Calculated properties

Y2Cu2O5 (Pnma, no. 62) | r²SCAN+U | site magnetic moment (max.) 0.62 μ_B | μ_0M_s 0.00 T | energy change from FM to the most stable non-FM ordering -42 meV per magnetic atom
MnSnF6 (R-3) | DFT-HSE06 (remark: the magnetic order is undecided) | site magnetic moment (max.) 4.29 μ_B | μ_0M_s 0.00 T
NiMnSc2O6 (P2_1/c, no. 14) | r²SCAN+U | site magnetic moment (max.) 2.65 μ_B | μ_0M_s 0.59 T | energy change from FM to the most stable non-FM ordering 1 meV per magnetic atom
Li2CaUF8 (I-4) | r²SCAN+U (remark: the magnetic order is undecided) | site magnetic moment (max.) 1.70 μ_B | μ_0M_s 0.16 T | energy change from FM to the most stable non-FM ordering 0.0 meV per magnetic atom
Na6Cu9(PO4)8 (P-1, no. 2) | r²SCAN+U (remark: the magnetic order is undecided) | site magnetic moment (max.) 0.74 μ_B | μ_0M_s 0.02 T | energy change from FM to the most stable non-FM ordering -6 meV per magnetic atom
Zr4TaC4 (I4/m) | r²SCAN+rVV10 (remark: the magnetic order is undecided) | site magnetic moment (max.) 0.11 μ_B | μ_0M_s 0.03 T | abs(P(EF)) 4 %
LuFeC2 (Amm2, no. 38) | DFT-r2SCAN (remark: the magnetic order is undecided) | site magnetic moment (max.) 1.68 μ_B | μ_0M_s 0.43 T | abs(P(EF)) 54 % | energy change from FM to the most stable non-FM ordering 4 meV per magnetic atom
PrPa2O6 (P-3m1, no. 164) | DFT-r2SCAN (remark: 4f moments left out; the magnetic order is undecided) | site magnetic moment (max.) 0.38 μ_B | μ_0M_s 0.09 T | abs(P(EF)) 100 % | energy change from FM to the most stable non-FM ordering 0.0 meV per magnetic atom
Mn3AlC (Pm-3m, no. 221) | DFT-PBEsol | site magnetic moment (max.) 1.09 μ_B | μ_0M_s 0.81 T | abs(P(EF)) 37 % | energy change from FM to the most stable non-FM ordering 23 meV per magnetic atom; vs experiment: ordered moment = 1.25 μB (perovskite type, for Mn), saturation moment per atom = 0.75 μB (cubic perovskite)
SnV3O9 (P-1, no. 2) | r²SCAN+U (remark: the magnetic order is undecided) | site magnetic moment (max.) 0.66 μ_B | μ_0M_s 0.06 T | energy change from FM to the most stable non-FM ordering 0.0 meV per magnetic atom
Fe5Co (P-3m1) | DFT-r2SCAN | site magnetic moment (max.) 2.86 μ_B | μ_0M_s 2.53 T | abs(P(EF)) 61 % | energy change from FM to the most stable non-FM ordering 238 meV per magnetic atom
VFe6Ge (R-3m) | DFT-r2SCAN | site magnetic moment (max.) 2.71 μ_B | μ_0M_s 1.61 T | abs(P(EF)) 49 %
MgFe2PdO6 (R3, no. 146) | DFT-r2SCAN | site magnetic moment (max.) 3.79 μ_B | μ_0M_s 0.00 T | energy change from FM to the most stable non-FM ordering -40 meV per magnetic atom
Ba2YReO6 (Fm-3m, no. 225) | DFT-r2SCAN (remark: the magnetic order is undecided) | site magnetic moment (max.) 0.93 μ_B | μ_0M_s 0.16 T | abs(P(EF)) 100 % | energy change from FM to the most stable non-FM ordering 1 meV per magnetic atom; vs experiment: ordered moment = 0.47 μB (powder, for Re, 6 K, elastic neutron scattering)
hexagonal vanadium disilicide | DFT-r2SCAN (remark: the magnetic order is undecided) | site magnetic moment (max.) 0.18 μ_B | μ_0M_s 0.06 T | abs(P(EF)) 16 % | energy change from FM to the most stable non-FM ordering 1 meV per magnetic atom
CeBN (Cmcm) | DFT-r2SCAN (remark: the magnetic order is undecided) | site magnetic moment (max.) 0.22 μ_B | μ_0M_s 0.00 T | abs(P(EF)) 0.00 % | energy change from FM to the most stable non-FM ordering 0.0 meV per magnetic atom
iron aluminate spinel | DFT-r2SCAN | site magnetic moment (max.) 3.24 μ_B | μ_0M_s 0.00 T | energy change from FM to the most stable non-FM ordering -25 meV per magnetic atom
LiSc5In3 (P63/mcm) | DFT-r2SCAN (remark: the magnetic order is undecided) | site magnetic moment (max.) 0.26 μ_B | μ_0M_s 0.00 T | abs(P(EF)) 0.00 % | energy change from FM to the most stable non-FM ordering 0.0 meV per magnetic atom
Fe5B3 (I4/mcm, no. 140) | DFT-r2SCAN | site magnetic moment (max.) 2.42 μ_B | μ_0M_s 1.88 T | abs(P(EF)) 21 % | energy change from FM to the most stable non-FM ordering 103 meV per magnetic atom
GdVO4 (I41/amd) | DFT-r2SCAN | site magnetic moment (max.) 6.88 μ_B | μ_0M_s 0.00 T | energy change from FM to the most stable non-FM ordering -1 meV per magnetic atom
SrSmFeO4 (I4mm) | DFT-HSE06 (remark: 4f moments left out) | site magnetic moment (max.) 3.89 μ_B | μ_0M_s 0.00 T | energy change from FM to the most stable non-FM ordering -216 meV per magnetic atom
PbCu2FeTe4 (I-42m, no. 121) | DFT-r2SCAN | site magnetic moment (max.) 3.34 μ_B | μ_0M_s 0.00 T | abs(P(EF)) 0.00 % | energy change from FM to the most stable non-FM ordering -17 meV per magnetic atom
YCrGeO5 (Pbam) | r²SCAN+U | site magnetic moment (max.) 2.37 μ_B | μ_0M_s 0.00 T | energy change from FM to the most stable non-FM ordering -38 meV per magnetic atom
Ni2InNbO6 (R3, no. 146) | r²SCAN+U | site magnetic moment (max.) 1.68 μ_B | μ_0M_s 0.00 T | energy change from FM to the most stable non-FM ordering -18 meV per magnetic atom
Y4NiS3 (R-3m, no. 166) | DFT-r2SCAN (remark: the magnetic order is undecided) | site magnetic moment (max.) 0.05 μ_B | μ_0M_s 0.03 T | abs(P(EF)) 1 %
Sc2IrO6 (P321, no. 150) | DFT-r2SCAN | site magnetic moment (max.) 1.14 μ_B | μ_0M_s 0.00 T | energy change from FM to the most stable non-FM ordering -54 meV per magnetic atom
TiFe6Ga6 (Immm, no. 71) | DFT-r2SCAN | site magnetic moment (max.) 2.50 μ_B | μ_0M_s 0.90 T | abs(P(EF)) 37 % | energy change from FM to the most stable non-FM ordering 24 meV per magnetic atom
FeNbTe3 (P2_1/m, no. 11) | r²SCAN+rVV10 | site magnetic moment (max.) 2.85 μ_B | μ_0M_s 0.00 T | energy change from FM to the most stable non-FM ordering -82 meV per magnetic atom
ScTiO (P3m1) | DFT-r2SCAN (remark: the magnetic order is undecided) | site magnetic moment (max.) 0.64 μ_B | μ_0M_s 0.00 T | abs(P(EF)) 0.00 % | energy change from FM to the most stable non-FM ordering -3 meV per magnetic atom
NiTeO4 (P2_1/c, no. 14) | r²SCAN+U | site magnetic moment (max.) 1.71 μ_B | μ_0M_s 0.00 T | energy change from FM to the most stable non-FM ordering -16 meV per magnetic atom
Gd3InO6 (Ia-3) | r²SCAN+rVV10 | site magnetic moment (max.) 6.84 μ_B | μ_0M_s 0.00 T | energy change from FM to the most stable non-FM ordering -5 meV per magnetic atom
GdB2C2 (P4/mbm, no. 127) | DFT-r2SCAN | site magnetic moment (max.) 7.00 μ_B | μ_0M_s 0.00 T | abs(P(EF)) 0.00 % | energy change from FM to the most stable non-FM ordering -9 meV per magnetic atom